Computed values

Calculations on rhombohedral C$_5$SiN$_8$ (space group R$\bar{3}$m, #166) with PET-OMat-S (machine-learned potential) (remark: without LO-TO splitting) yield a highest zone-center phonon frequency of 1285 cm⁻¹.

Calculations on orthorhombic In$_3$AlAs$_4$ (space group Pmm2, #25) with PBE yield a volume of 28.0 Å³ per atom.

With LDA, we obtain for orthorhombic RbLiTa$_2$O$_6$ (space group Pmm2, #25) a mean electron effective mass of 0.46 electron masses.

Calculations on a 2D form of magnesium dichloride with WC yield a hole mass (harmonic mean over directions) of 0.953 m_e and a mean in-plane Young's modulus of the sheet of 37.38 N/m.

Calculations on Pt6ZnSn (space group P4/mmm) (-2.4% uniaxial strain along [001]) with PET-OMat-S (machine-learned potential) yield an energy relative to the unstrained cell of 2.707 meV/atom and a uniaxial stress, positive in tension of -2.236 GPa.

Calculations on monoclinic Ge$_3$Si$_3$N$_8$ (space group C2, #5) (+2.4% [001] uniaxial strain) with PBEsol yield a volume of 10.5 Å³ per atom.

With PBE, we obtain for orthorhombic WMo (space group Ama2, #40) (under biaxial strain of +1.2% in the (010) plane) a volume of 16.3 Å³ per atom.

With SCAN, we obtain for monoclinic Co$_2$TiAl$_4$ (space group Cm, #8) a density of states within about 0.2 eV of the Fermi level of 0.542 states/eV per atom.

Calculations on Nb2Ru4CuAl3 (space group Amm2) (-0.8% biaxial strain in the (010) plane) with r2SCAN yield a volume of 14.2 Å³ per atom.

Calculations on Co3NiSi8 (space group R-3m) (-2% uniaxial strain along [1-100]) with PBE yield a volume of 12.8 Å³ per atom.

With LDA, we obtain for beta-quartz germania a volume of 16.0 Å³ per atom. When GeO2 (P42/mnm) is measured, the volume is 9.22 Å³/atom (diffraction).

Calculations on tetragonal NbZr$_2$TiO$_8$ (space group P$\bar{4}$m2, #115) with r2SCAN yield a net magnetic moment of 0.04 μB per atom.

Calculations on a 2D form of WMoS$_2$Se$_2$ (in-plane strain: +2.25%, biaxial) with PBEsol (remark: without LO-TO splitting) yield a highest zone-center phonon frequency of 401 cm⁻¹.

Calculations on trigonal GaAlN$_2$ (space group P3m1, #156) (-1% [0001] uniaxial strain) with PBEsol yield a lowest optical phonon at the zone centre (negative if imaginary) of 117.5 cm⁻¹, a mean electronic relative permittivity of 5.111, a long-wavelength refractive index (mean over directions) of 2.261 and a birefringence (extraordinary less ordinary index) of 0.031. In the lab, Al0.5Ga0.5N (alloy, P63mc) shows an electronic permittivity of 4.4 (film, in the basal plane, infrared ellipsometry).

Calculations on monoclinic Ta$_2$NbVO$_{10}$ (space group Pm, #6) (+2% biaxial (100) strain at constant perpendicular cell length) with PBE yield a hole mass (harmonic mean over directions) of 3.152 m_e, an energy relative to the unstrained cell of 14.18 meV/atom and a mean in-plane stress, positive in tension of 8.246 GPa.

With PBEsol, we obtain for Cr2AlB2 (space group Cmmm) a density of states within about 0.2 eV of the Fermi level of 0.490 states/eV per atom.

Calculations on trigonal ZrWMo$_2$N$_4$ (space group P$\bar{3}$m1, #164) with SCAN (remark: doubtful: it includes the strain energy of another functional's geometry) yield a formation energy of -0.64 eV per atom.

Calculations on ZrHf2N4 (space group R3m) with PBEsol yield a volume of 13.1 Å³ per atom.

With LDA, we obtain for rhombohedral SnSTe (space group R3m, #160) (fixed WSTe cell) a density of states within about 0.2 eV of the Fermi level of 0.546 states/eV per atom and a mean Fermi velocity of 8.309 10⁵ m/s.

With SCAN, we obtain for monoclinic ZrWO$_4$ (space group Pc, #7) a density of states within about 0.4 eV of the Fermi level of 0.349 states/eV per atom.

With PBEsol, we obtain for hexagonal La$_2$AgCuSi$_2$ (space group P$\bar{6}$m2, #187) (under uniaxial strain of +1.6% in the [0001] direction, other dimensions fixed) a density of states within about 0.2 eV of the Fermi level of 0.684 states/eV per atom, an energy relative to the unstrained cell of 1.883 meV/atom and a uniaxial stress, positive in tension of 1.701 GPa.

Calculations on monoclinic Sc$_2$InGaO$_6$ (space group Cm, #8) with PBEsol yield a calculated band gap of 3.39 eV.

Calculations on trigonal CaCd$_2$As$_2$ (space group P$\bar{3}$m1, #164) (under biaxial strain of +3% in the (0001) plane) with LAK yield a volume of 26.4 Å³ per atom. In experiments on unstrained CaCd2As2 (P-3m1), the volume is 23.99 Å³/atom (diffraction).

Calculations on hexagonal niobium phosphide (space group P6$_3$/mmc, #194) with PBEsol yield a volume of 15.7 Å³ per atom.